First-principles data

According to HSE06, Rb$_2$Ca$_2$W$_3$O$_{12}$ (P2$_1$2$_1$2$_1$) has a theoretical band gap E$_g$ of 6.41 eV.

At the r2SCAN level, ZrOsSi (Pnma) shows a theoretical band gap E$_g$ of 0.00 eV. As measured, ZrOsSi (Pnma) has a band gap of 0 eV (a metal, no gap).

According to G0W0 with spin-orbit coupling, ZrOTe (P4/nmm) has a theoretical band gap E$_g$ of 1.37 eV.

At the G0W0 with spin-orbit coupling level, K$_2$PbGeH$_6$ (Pm) shows a theoretical band gap E$_g$ of 3.95 eV.

At the r²SCAN+rVV10 level, InSn2Br5 (I4/mcm) shows a theoretical band gap E$_g$ of 2.35 eV.

According to HSE06, sodium hydroxide (NaOH) (Pbcm) has a theoretical band gap E$_g$ of 5.29 eV.

At the HSE06 level, lead sulfide (PbS) (Pnma) shows a theoretical band gap E$_g$ of 1.69 eV. In the lab, PbS (phase not stated) shows a band gap of 0.41 eV (bulk crystal).

According to HSE06, Lu3BC3 (P4/mmm) has a theoretical band gap E$_g$ of 0.00 eV.

According to GW (G0W0@r²SCAN), Li$_3$YAs$_2$ (P$\bar{3}$m1) has a theoretical band gap E$_g$ of 0.98 eV.

According to HSE06+D3, NaAlSe$_2$ (I4/mcm) has a theoretical band gap E$_g$ of 3.55 eV.

At the HSE06 level, KMgBi (P4/nmm) shows a theoretical band gap E$_g$ of 1.05 eV. As measured, KMgBi (P4/nmm) has a band gap of 0.02 eV (single crystal, 5.2 K, scanning tunnelling spectroscopy).

According to r²SCAN+rVV10, CsCuCdSb4 (I-4m2) has a theoretical band gap E$_g$ of 0.00 eV.

At the r²SCAN+rVV10 level, ilmenite-type NiMnO3 (R-3) shows a theoretical band gap E$_g$ of 1.76 eV. When NiMnO3 (rhombohedral, R-3) is measured, the band gap is 2.2 eV (nanostructure, UV-visible absorption).

At the HSE06 level, Rb3Pd2CuTe2 (C2/m) shows a theoretical band gap E$_g$ of 1.21 eV.

According to HSE06, CaTeF$_6$ (P1) has a theoretical band gap E$_g$ of 6.53 eV.

According to r2SCAN, TiCu$_2$P$_2$ (P$\bar{3}$m1) has a theoretical band gap E$_g$ of 0.00 eV.

At the r²SCAN+rVV10 level, La6TlIn (Fm-3m) shows a theoretical band gap E$_g$ of 0.00 eV.

At the HSE06 level, ilmenite-type zinc metagermanate (R$\bar{3}$) shows a theoretical band gap E$_g$ of 4.14 eV.

At the HSE06 level, NaSbP2Se6 (P21) shows a theoretical band gap E$_g$ of 2.38 eV.

According to PBE0, CsTaB2O6 (Cm) has a theoretical band gap E$_g$ of 5.80 eV.

According to HSE06, KNa$_2$HS$_2$ (P6$_3$mc) has a theoretical band gap E$_g$ of 3.52 eV.

At the DD-r²SCANH with spin-orbit coupling level, KRhO$_2$ (R$\bar{3}$m) shows a theoretical band gap E$_g$ of 3.51 eV.

At the HSE06 level, LaHfSbO$_6$ (P312) shows a theoretical band gap E$_g$ of 5.26 eV.

At the HSE06 level, ScNbN$_2$ (P6$_3$/mmc) shows a theoretical band gap E$_g$ of 0.42 eV.

At the HSE06 level, Ba2LuBiO6 (R-3) shows a theoretical band gap E$_g$ of 3.58 eV.

At the HSE06 level, Cs2H(SH) (P4mm) shows a theoretical band gap E$_g$ of 3.73 eV.

According to DD-r²SCANH with spin-orbit coupling, NaLi$_2$Cu$_3$Te$_3$ (Imm2) has a theoretical band gap E$_g$ of 1.72 eV.

According to r²SCAN+rVV10, BaMg2RhH8 (R-3m) has a theoretical band gap E$_g$ of 0.00 eV.

According to r2SCAN, Er$_2$NiGe$_6$ (Amm2) (remark: 4f levels left out) has a theoretical band gap E$_g$ of 0.00 eV.

According to HSE06, CsClF$_2$ (P4/mmm) has a theoretical band gap E$_g$ of 4.90 eV.

According to HSE06, MgB2S4 (I-4) has a theoretical band gap E$_g$ of 3.81 eV.

According to HSE06, NbI$_4$Br (Pmmn) has a theoretical band gap E$_g$ of 1.82 eV.